Q: What does DFT-HSE06 give for N4 W1 Zn3 [P-43m, no. 215]?
A: The theoretical band gap is 3.13 eV.
Experimentally, N4 W1 Zn3 (Pmn21) has a band gap of 4.0 eV (powder, diffuse reflectance).

Q: What does DFT-r2SCAN give for Ga1 N4 O2 P1 Si2 [P2_1, no. 4]?
A: The lattice thermal conductivity in its best direction at 300 K by the Boltzmann equation in r2SCAN is 43.70 W/(m K).

Task: estimate the DFT-r2SCAN result for Li2 Mg1 Si1 Te4 (101) [I-4, no. 82] (remark: may be polar).
Answer: surface energy 0.37 J/m2

Q: What does DFT-r2SCAN give for Hf2 Ir1 Mn3 [R-3m, no. 166]?
A: The bulk modulus is 139 GPa.

Q: What does DFT-r2SCAN give for C3 Ga1 La1 (0001) [P6/mmm, no. 191]?
A: The surface energy is 0.71 J/m2.

Q: What does DFT-HSE06 give for dimorphite (As4S3)?
A: The theoretical band gap is 2.71 eV.

Q: What does r2SCANh give for LiNbO3-type ZnTiO3 [R3c, no. 161]?
A: The static dielectric constant is 32.5.
Measurements on ZnTiO3 (R-3) find a static permittivity of 20 (at 1 MHz).

Task: estimate the r2SCAN+U result for B1 Cu3 K4 O5 [Pmmn, no. 59].
Answer: formation energy -1.53 eV/atom

Task: estimate the r2SCAN+rVV10 result for Al1 Ba2 Nd1 O5 [P2_1, no. 4].
Answer: density 5.89 g/cm³ and energy above competing phases 13 meV/atom

Q: What does r2SCAN+rVV10 give for H3 Mg2 N1 O6 [P2_1, no. 4]?
A: The bulk modulus is 43 GPa.

Q: What does r2SCAN+rVV10 give for Hg1 Se4 Zn3 [P-43m, no. 215]?
A: The formation energy is -0.66 eV/atom.

Task: estimate the r2SCAN+rVV10 result for Sb5 Se8 [F-43m, no. 216].
Answer: volume 31.1 Å³/atom

Q: What does an optimally tuned hybrid give for O29 Sc6 Si10 [P-1, no. 2]?
A: The theoretical band gap is 8.17 eV.

Q: What does DFT-r2SCAN give for Mg1 Sb2 Zn1 [Pca2_1, no. 29]?
A: The density is 5.24 g/cm³, the energy above competing phases is 49 meV/atom and the cohesive energy is 2.28 eV/atom.

Q: What does DFT-r2SCAN give for Ge2N3H [P63/m]?
A: The formation energy is -0.16 eV/atom.

Q: What does DFT-HSE06 give for C1 K2 N2 [C2/m, no. 12]?
A: The theoretical band gap is 4.62 eV.

Q: What does DFT-r2SCAN give for Al4 Li1 Pd2 [Fd-3m, no. 227]?
A: The volume is 15.4 Å³/atom.

Task: estimate the r2SCAN with the gap of HSE06, with independent particles result for Al1 Ba4 La4 N3 O21 Ti7 [P1, no. 1] (gap: HSE06, wavelength: 193, period: 100, width: 27, height: 150).
Answer: film's refractive index n at 193 nm 2.20 and film's extinction coefficient k at 193 nm 1.13

Task: estimate the Boltzmann equation in r2SCAN result for B6 O13 Zn4 [I-43m, no. 217] (temperature: 300).
Answer: mean width of the phonons, as a share of their frequency, at 300 K by the Boltzmann equation in r2SCAN 0.84 %

Q: What does r2SCAN+rVV10 give for Bi1 In1 S2 [Cmcm, no. 63]?
A: The density is 6.53 g/cm³, the energy above competing phases is 56 meV/atom, the cohesive energy is 3.36 eV/atom and the states at Fermi level is 0.09 per eV per atom.

Task: estimate the DFT-r2SCAN result for B4 Mg1 Ti1 [P6/mmm, no. 191] (spin-orbit: if heavy).
Answer: phonon-limited resistivity at 300 K along the best direction in r2SCAN, with any correction for spin-orbit coupling 7.29 μΩ cm, ratio of the highest to the lowest resistivity by direction in r2SCAN, with any correction for spin-orbit coupling 5.00, phonon-limited resistivity at 77 K by Ziman's formula in r2SCAN, with any correction for spin-orbit coupling 0.15 μΩ cm, rise of the phonon-limited resistivity with temperature at 300 K 0.635 % per K, Drude lifetime of the electrons at 300 K in r2SCAN, with any correction for spin-orbit coupling 27.1 fs and plasma energy in r2SCAN, with any correction for spin-orbit coupling 4.26 eV

Task: estimate the DFT-r2SCAN result for Fe7 Ti6 [I4/mmm, no. 139].
Answer: energy above competing phases 23 meV/atom and states at Fermi level 0.28 per eV per atom

Task: estimate the r2SCAN+rVV10 result for Os1 P3 Ru2 Ti3 [Amm2, no. 38].
Answer: shear modulus 114 GPa and Young's modulus 296 GPa

Task: estimate the DFT-HSE06 result for Lu1 Mg6 Na1 S8 [R3m, no. 160].
Answer: theoretical band gap 3.79 eV